crystal; symmetry; system; observed; functional; remark; result
Ba2Sr3Pd(100) slab; Immm; 8.8 Å film; -; PBEsol; -; surface energy 0.49 J/m²
Ba2AuCu3As4; C222; Sn_As defect (site 1 of 3), 1 in 12; -; r2SCAN+SOC; doubtful: it includes the strain energy of another functional's geometry; substitution energy 0.51 eV
MnZnCr3AlSe8; R3m; -; -; HSE06; -; calculated band gap 1.27 eV
LuPtSn; P31m; Sn_Pt (q = 0) defect (next to 3 Lu and 6 Sn), 27-atom cell, from the pure elements; -; PBEsol; -; formation energy 2.97 eV
PdCuZnAl(110) slab; F-43m; 10.6 Å film; -; PBEsol; doubtful: the k-mesh, or the interpolation on it, may be too coarse; density of states within about 0.2 eV of the Fermi level 0.324 states/eV per atom
FePd5(010) slab; Cmmm; 17.2 Å film; -; r2SCAN; -; work function 4.79 eV
SrIrRh2Ga4; R-3m; -; -; OFR2; -; density of states within about 0.4 eV of the Fermi level 0.398 states/eV per atom
CdZn2S3; Cm; Ag_Cd defect (site 2 of 2), 1 in 6; -; DD-RSH-CAM; -; "calculated widest gap near the Fermi level 2.215 eV; largest spin moment on one atom 0.188 μB"
Sc2TiN3; I4/mmm; B_N defect (next to 5 Sc and 1 Ti), 1 in 15; -; PBEsol+DMFT; -; "largest lasting moment of a d shell in the paramagnet 0.054 μB; largest instantaneous moment of a d shell 1.407 μB"
Ni2SiO4; Fd-3m; Ir substituting for Si, 1 in 4; -; r2SCAN+rVV10; -; substitution energy 9.02 eV
Mg2CdZn2Se5(100) slab; Imm2; 4.1 Å film; -; LDA; doubtful: it includes the strain energy of another functional's geometry; surface energy 0.49 J/m²
TaMoIr2; P4/mmm; -; -; PBEsol; -; density of states within about 0.4 eV of the Fermi level 0.766 states/eV per atom
Ag2MnSbSe4; Pmn21; Bi_Se defect (site 1 of 3), 6.25% Bi; -; MGGAC; -; "density of states within about 0.4 eV of the Fermi level 0.206 states/eV per atom; spin polarisation near the Fermi level 52.33 %; net spin moment of the cell 16.8 μB; largest spin moment on one atom 4.269 μB"
VMoMn2Co12; Imm2; -; -; PBEsol; doubtful: the cells may be in different spin or electronic states, so their differences needn't come from the stated change; volume 10.5 Å³ per atom
ScAuAg(110) slab; I4mm; 12.4 Å film; -; r2SCAN+SOC; -; work function 4.17 eV
Co4NiCu2; R3m; -; -; EAM (force field); -; "shear modulus (Hill average) 64.84 GPa; Young's modulus (Hill average) 170.9 GPa; elastic constant C11 273.4 GPa; elastic constant C12 114.7 GPa; elastic constant C13 87.18 GPa; elastic constant C33 284.0 GPa"
Ba2O(100) slab; P4/nmm; 12.6 Å film; -; r2SCAN; -; work function 2.05 eV
ScAl2P3; P-6m2; Al_Sc (q = 0) defect, 24-atom cell, from the pure elements; -; PET-OMat-S (machine-learned potential); -; formation energy 2.48 eV
MgIn2; C2/c; -; -; PBEsol; -; bulk modulus 45 GPa
AcZnPO; P4/nmm; (100) surface, 14.3 Å film; -; HSE06; -; ionization potential 4.07 eV
Mg2Al3B10; P6/mmm; P_B defect (site 2 of 3), 10% P; -; SCAN+rVV10; -; density of states within about 0.4 eV of the Fermi level 0.117 states/eV per atom
Sc3Cu4Si2(10-10) slab; P-62m; 11.0 Å film; -; r2SCAN; -; surface energy 1.89 J/m²
Nb2Pt3S6Se4; P3m1; Cr substituting for Nb (next to 6 S), 1 in 6; -; rVV10; doubtful; net spin moment of the cell 1.863 μB
SrB6; Pm-3m; -; band gap = 1.0 eV (cubic hexaboride (CaB6 type), 20 K, ARPES); HSE06; -; calculated smallest direct gap 0.458 eV